DFT results

Fe1 O4 Ta1 in P2_1/c, #14 by r2SCAN+U → lowest optical vibration at Γ 59 cm⁻¹
ReRu2Al3Ge2 in P-4n2 by r2SCAN, with independent particles → film's extinction coefficient k at 193 nm 2.79, film's refractive index n at 193 nm 2.30, thickness for an optical density of 3 at 193 nm 37 nm
Ba3Bi3TaO12 in R-3m, (12-32) surface by DFT-r2SCAN → surface energy 0.71 J/m2
Au9 Rh1 Y5 in Cm, #8 by DFT-PBEsol → resistivity at 300 K of a square wire 8 nm wide 35.4 μΩ cm
Cr5C4N in Amm2, (021) surface, no spin by DFT-r2SCAN → surface energy 3.78 J/m2
Cu1 Pd3 Zn5 in C2/m, #12 by DFT-r2SCAN → density 9.57 g/cm³, energy above competing phases 23 meV/atom, cohesive energy 3.03 eV/atom, states at Fermi level 0.37 per eV per atom
Cs2 Ga1 Lu1 O4 in P1, #1 by r2SCANh → calculated band gap 4.05 eV
B2 O6 V1 Y1 in R-3, #148, temperature: 300, grain: 50 by Boltzmann equation in PET-OMat, on a structure that the potential relaxed and DFT didn't → mean lattice thermal conductivity at 300 K by the Boltzmann equation in a learned potential 8.14 W/(m K), lattice thermal conductivity in its best direction at 300 K by the Boltzmann equation in a learned potential 8.15 W/(m K), lattice thermal conductivity in its worst direction at 300 K by the Boltzmann equation in a learned potential 8.11 W/(m K), ratio of the best direction's lattice thermal conductivity to the worst's at 300 K by the Boltzmann equation in a learned potential 1.00, mean lattice thermal conductivity with one isotope of each element at 300 K by the Boltzmann equation in a learned potential 8.21 W/(m K), mean width of the phonons, as a share of their frequency, at 300 K by the Boltzmann equation in a learned potential 1.63 %
Fe1 Sb2 Y6 in P-62m, #189 by DFT-r2SCAN → volume 27.6 Å³/atom; vs observed: volume 26.85 Å³/atom (diffraction)
Mg3 Rb2 Te4 in Ibam, #72 by r2SCAN+rVV10 → shear modulus 10 GPa, Young's modulus 25 GPa
In2 Te1 in P-3m1, #164, (02-21) slab by r2SCAN+rVV10 → surface energy 0.40 J/m2
Li3 Mg1 Nb3 O24 W4 Zr1 in P2, #3 by DFT-HSE06 → calculated band gap 3.57 eV
Ca2 H9 Li1 Ni3 in P-3m1, #164 by phonons alone in PBEsol, at 300 K → mean free path of electrons at 300 K 37.2 nm
Cu2 O4 Ti1 in I4_1/a, #88 by r2SCAN+U → density 6.04 g/cm³, energy above competing phases 145 meV/atom
Be6 C12 Hf2 Si1 W6 in C2/m, #12 by DFT-HSE06 → net magnetic moment 0.00 μB/atom
Be4 C1 N2 O2 Sc2 in I4/mmm, #139 by DFT-r2SCAN → density 3.35 g/cm³, cohesive energy 5.98 eV/atom, states at Fermi level 0.107 per eV per atom
Ba1 O4 Ru1 in P2_1/c, #14 by DFT-HSE06 → calculated least direct gap 2.50 eV
Au4WO5 in I4, temperature: 600, bands: hse06, carriers: holes, doping: 19 by strained cells' levels (r2SCAN, without spin-orbit coupling) → holes' deformation potential 4.4 eV
N6 Ta5 in P6_3/mcm, #193 by DFT-r2SCAN → width of the hyperbolic range of photon energy 0.00 eV, chroma C* 2, lightness L* 74, redness a* 2, yellowness b* 1, least plasma energy over polarisations 2.79 eV
Au1 O1 in Pbcn, #60 by DFT-r2SCAN → density 11.94 g/cm³, energy above competing phases 13 meV/atom, cohesive energy 3.24 eV/atom
Ni2 O4 Zn1 in I4_1/a, #88 by r2SCAN+U → formation energy -1.22 eV/atom
Be1 Li2 Sn1 Te4 in Pm, #6, (10-1) slab by r2SCAN+rVV10 → surface energy 0.29 J/m2
C1 Cl1 Y1 in C2/m, #12 by DFT-r2SCAN → least plasma energy over polarisations 0.27 eV, ratio of the second-greatest to the greatest of the three principal plasma energies 0.73, share of sunlight that a flat surface absorbs 52 %, transmittance of daylight through a film 200 nm thick 50 %, plasmonic quality −ε1/ε2 at 555 nm 0.00, reflectance at 555 nm 36 %
B1 H6 P1 in Pmn2_1, #31 by r2SCAN+rVV10 → net magnetic moment 0.00 μB/atom